* ZrTiPd2Si4 in Pm: PBEsol energy of formation -0.59 eV per atom
* 3R β-CuCNS in R3m, Se substituting for N, 1 in 13: PBEsol net spin moment of the cell 1 μB, largest spin moment on one atom 0.288 μB
* FeIr2Rh intermetallic in Pmm2, orthorhombic, V_Ir× (next to 4 Fe, 6 Ir and 2 Rh), simulation box of 32 atoms: r2SCAN (remark: not the ground state) density of states within about 0.4 eV of the Fermi level 0.978 states/eV per atom, spin polarisation near the Fermi level -0.70 %, net spin moment of the cell 26.98 μB, largest spin moment on one atom 3.273 μB
* Y5Ga4 intermetallic in C2/m, monoclinic: PBEsol volume 23.9 Å³ per atom
* (0 0 1) alpha-PbCl2-type MnF2 surface, 3.4-Å-thick slab: MACE-MPA-0 (machine-learned potential) (remark: not the ground state) surface energy -0.06 J/m²
* RbCdIrCl6 in P312, (11-20) surface, 9.8 Å film: HSE06 theoretical band gap 2.47 eV
* YWC2 (yttrium tungsten carbide) in Pnma, orthorhombic: PBEsol density of states within about 0.4 eV of the Fermi level 0.321 states/eV per atom
* Ni4Cu3Zn intermetallic in I4/mmm, tetragonal, (1 0 0) surface plane, 5.9-Å-thick slab: r2SCAN (remark: doubtful: the cells may be in different spin or electronic states, so their differences needn't come from the stated change) work function 4.98 eV
* Ti4NbNi3Ge4 (titanium niobium nickel germanide) in Pm, monoclinic, Cu_Ni (3-fold site), 1 in every 6 substituted: PBEsol substitution energy 0.58 eV
* In4P2AsSb in P-4m2: HSE06 theoretical widest gap near the Fermi level 0.518 eV, theoretical gap between filled and empty levels 0.518 eV
* Mg3Pt4Zn intermetallic in I4/mmm, tetragonal, V_Zn×, simulation box of 32 atoms: r2SCAN density of states within about 0.4 eV of the Fermi level 0.233 states/eV per atom
* Zr8CN2 in C2/m, monoclinic: r2SCAN energy of formation -0.90 eV per atom
* La3AuO6 (lanthanum gold oxide) in P2/m, monoclinic: r2SCAN volume 15.5 Å³ per atom
* TiFeIrIn intermetallic in F-43m, cubic: SevenNet-0 (machine-learned potential) volume 15.3 Å³ per atom
* Ba6Pt2Au intermetallic in P-31m, trigonal, (10-10) surface plane, 20.5-Å-thick slab: BEEF-vdW density of states within about 0.2 eV of the Fermi level 0.743 states/eV per atom
* TlCl (thallium chloride) in Fm-3m, cubic: HSE06 lattice constant a 6.512 Å, density 5.768 g/cm³, mean distance to the nearest neighbour 3.256 Å, shortest distance between two atoms 3.256 Å [observed: density 6.37 g/cm³ (NaCl structure); TlCl (Fm-3m): a = 6.3 Å (film)]
* Cs2NaLiGe2F12 in C2: PBEsol mean electron mass 0.66 electron masses
* InGa3N2As2 in Pm, monoclinic, As_N× (next to 3 Ga and 1 In), simulation box of 32 atoms: r2SCAN density of states within about 0.4 eV of the Fermi level 0.066 states/eV per atom
* ScFeCo2Sb2 (scandium iron cobalt antimonide) in Pmn2_1, orthorhombic, (0 1 0) surface plane, 8.2-Å-thick slab: PBEsol work function 3.89 eV
* MgLaSn intermetallic in P6_3/mmc, hexagonal, Bi_Sn, 1 in every 12 substituted: optB88-vdW (remark: doubtful: it includes the strain energy of another functional's geometry) substitution energy -0.01 eV
* Ga2SeS in P2/m, monoclinic, sheet, 2 layers thick: HISS ionization potential 6.45 eV
* (1 0 0) BaCuBSe3 surface in C2/m, monoclinic, 10.3-Å-thick slab: SevenNet-l3i5 (machine-learned potential) surface energy 0.23 J/m²
* Ta3Pt in Pm-3n: r2SCAN energy of formation -0.46 eV per atom
* Mg7Zn2Al2 intermetallic in C2/m, monoclinic, (0 1 0) surface plane, 8.2-Å-thick slab: PBEsol surface energy 0.86 J/m²
* PtNiAgAl3 intermetallic in P3m1, trigonal, V_Pt×, simulation box of 24 atoms: r2SCAN+SOC density of states within about 0.4 eV of the Fermi level 0.347 states/eV per atom
* HfCrPt6 in P4/mmm: PBEsol density of states within about 0.4 eV of the Fermi level 0.860 states/eV per atom, spin polarisation near the Fermi level 54.12 %, largest spin moment on one atom 2.976 μB
* CaYPt4In2 intermetallic in P-6m2, hexagonal, (11-20) surface plane, 6.8-Å-thick slab: HSE12 work function 3.82 eV
* ScPt6In in P4/mmm: r2SCAN density of states within about 0.4 eV of the Fermi level 0.586 states/eV per atom
* ScIn4N5 (scandium indium nitride) in Cm, monoclinic: PBEsol energy of formation -0.32 eV per atom
* CaVB4 (calcium vanadium boride) in P6/mmm, hexagonal, (11-20) surface plane, 9.1-Å-thick slab: r2SCAN density of states within about 0.2 eV of the Fermi level 0.329 states/eV per atom
* YZrB4 in P6/mmm: PET-MAD-S 1.6 (machine-learned potential) shear modulus (Hill average) 156.9 GPa, Young's modulus (Hill average) 349.2 GPa, elastic constant C11 360.5 GPa, elastic constant C12 17.94 GPa, elastic constant C13 73.06 GPa, elastic constant C33 304.6 GPa
* SrBi2O4 (strontium bismuth oxide) in C2/m, monoclinic, Na_Sr, 1 in every 4 substituted: r2SCAN+D3(BJ) substitution energy 5.25 eV